Simulation summary

SnCsBrI₂ perovskite [P4/mmm] by DFT-PBEsol => unit cell dimension a 6.180 Å, c 5.752 Å, ρ_calc 4.424 g/cc, avg. NN distance rNN 3.231 Å, mean interatomic distance between iodine and its 2 nearest neighbouring atoms 3.090 Å
rubidium chloride (RbCl) [Pm3̄m] by DFT-PBE => average volume per atom 31.9 Å³/atom; vs experiment: RbCl (Fm-3m): volume 35.63 Å³/atom (diffraction)